a photovoltaic cell's simulation (drift-diffusion, with G0W0's gap and AMSET on r2SCAN's bands) gives As1 Ga1 Se1 in Pnma, No. 62 (light: 638, lifetime: 1, gap: G0W0, bands: semilocal) a cell efficiency under the laser at 638 nm of 0.00 %.
G0W0 from HSE06 predicts that bixbyite In2O3 has a least direct gap by G0W0 from HSE06 of 3.34 eV and an excess of the least direct gap over the band gap by G0W0 from HSE06 of 0.00 eV. Experiment gives it a band gap of 2.93 eV (single crystal, photoelectron spectroscopy).
r2SCAN+rVV10 gives the (401) surface of Rb2InGe4As7 in Cm a surface energy of 0.5 J/m2.
r²SCAN predicts that Cr1 N4 Zn3 in Pmn21, No. 31 has a net magnetic moment of 0.0 μB/atom.
r²SCAN predicts that Ca3 Ga3 O14 Si2 Ta1 in P321, No. 150 has a density of 4.63 g/cm³, an energy above competing phases of 4 meV/atom and a cohesive energy of 6.03 eV/atom. Experiment gives it a density of 4.63 g/cm³ (langasite type, single crystal, 298 K).
r²SCAN predicts that Li3Mg5GeSb3 in R3m has a volume of 24 Å³/atom.
HSE06+D3 predicts that ZrSbSe in Immm has a density of 7.39 g/cm³ and an energy above competing phases of -3 meV/atom.
HSE06 predicts that Y2VO5 in Pnma has a largest atomic moment of 0.71 μB, a magnetisation of 0.00 T and a lead of parallel spins over the best other order of -7 meV per magnetic atom.
HSE06 predicts that NaMgSb in P4/nmm has a calculated band gap of 1.6 eV.
r²SCAN predicts that Al1 Y2 in Pnma, No. 62 (no spin) has a shear modulus of 31 GPa and a Young's modulus of 78.6 GPa.
r2SCAN+DMFT at 600 K predicts that Cr2 F5 in C2/c, No. 15 has a share of one kind of magnetic ion in the states at the poorer edge of the gap by DMFT of 39 % and a mean lasting moment of the Cr atoms by DMFT of 3.43 μB.
r²SCAN gives orthorhombic perovskite BiInO3 in Pna21, No. 33 a volume of 14 Å³/atom. In experiments on BiInO3 (Pna21), the volume is 13.99 Å³/atom (diffraction).
r2SCAN+U gives MgMnF6 in R-3 a shear modulus of 38 GPa and a Young's modulus of 82 GPa.
rev-vdW-DF2 predicts that As2TeS2 in C2/m has a density of 4.71 g/cm³ and an energy above competing phases of 18 meV/atom.
r²SCAN gives As2 Co1 La1 in P4/nmm, No. 129 a formation energy of -0.9 eV/atom.
r²SCAN predicts that Fe4 Ni15 Si1 in P4/mmm, No. 123 has a volume of 11 Å³/atom.